With PBE, we obtain for a (10-10)-oriented surface of 4H-SiC (slab thickness 10.7 Å, H-passivated) a film thickness t between the outermost non-hydrogen atom centers of 9.793 Å and a shortest distance between non-H atoms of 1.883 Å.
Calculations on a neutral C vacancy (V_C) in Ti2CN (P4/mmm, #123) (32 atoms per supercell, pure elements as reference) with PBE yield a formation enthalpy of 0.76 eV.
Calculations on a (11-20)-oriented surface of WC-type MoN (slab thickness = 7.1 Å) with LDA (remark: doubtful: it includes the strain energy of another functional's geometry) yield a surface formation energy of 2.63 J/m2.
With PBEsol, we obtain for C49 TiSi2 (Cmcm, #63) a density of states within about 0.2 eV of the Fermi energy of 0.262 states/eV per atom.
With r2SCAN, we obtain for the (010) surface of MgZnO2 (Pmc21) (22.4 Å film) a surface formation energy of 1.43 J/m2.
Calculations on a (11-20)-oriented surface of ZnHgCdTe3 (P3m1, #156) (slab thickness = 6.7 Å) with HSEsol yield an ionisation energy of 5.64 eV.
Calculations on a substitutional N impurity at the O site (N_O) (site 2 of 2) in ordered Ba0.5Sr0.5TiO3 (I4mm, #107) (x_N = 16.7%) with LDA yield a total spin magnetic moment of the cell of 0.980 Bohr magnetons and a maximum atom-resolved spin moment of 0.262 Bohr magnetons.
Calculations on a (100)-oriented surface of ordered Sr0.5Ca0.5TiO3 (I-42m, #121) (slab thickness = 8.2 Å) with PBE yield a computed lowest direct bandgap of 2.431 eV.
Calculations on a substitutional Sc impurity at the Zr site (Sc_Zr) (site 1 of 2) in ordered Hf0.25Zr0.5Ti0.25Si (Pm, #6) (1 of 8 replaced) with MACE-MPA-0 (machine-learned potential) yield a ΔE_sub of 0.30 eV.
Calculations on a substitutional Zn impurity at the Li site (Zn_Li) in MnLiAs (P4/nmm, #129) (1 of 8 replaced) with r2SCAN (remark: doubtful) yield a density of states within about 0.4 eV of the Fermi energy of 0.192 states/eV per atom.
Calculations on a (110)-oriented surface of rock-salt ZrN (slab thickness = 9.7 Å) with PBEsol yield a vacuum work function of 2.77 eV. In the lab, ZrN (Fm-3m) shows a work function of 3.9 eV.
With PET-OMat-S (machine-learned potential), we obtain for NbTa2Ge3Si3 (C2, #5) an atomic volume of 15.6 A^3/atom.
Calculations on a neutral Si vacancy (V_Si) (next to 1 Ge, 1 Si and 4 Ti) in ordered Hf0.5Ti0.5Si1.5Ge0.5 (Cm, #8) (24 atoms per supercell, pure elements as reference) with PBEsol yield a formation enthalpy of 0.93 eV.
Calculations on a (111)-oriented surface of AuCu3-type In3Y (slab thickness = 7.9 Å) with r²SCAN+rVV10 yield a computed electronic band gap of 0.00 eV. As measured, bulk In3Y (Pm-3m) has a band gap of 0 eV (a metal, no gap).
With PBEsol, we obtain for a (11-20)-oriented surface of LaSr (P-6m2, #187) (slab thickness = 5.8 Å) a surface formation energy of 0.58 J/m2.
With PET-OMat-S (machine-learned potential), we obtain for neutral antisite Ni on the Pd sublattice (Ni_Pd) in NiPd (R-3m, #166) (supercell size: 32 atoms, chemical potential limit: Ni-rich) a formation enthalpy of 0.13 eV.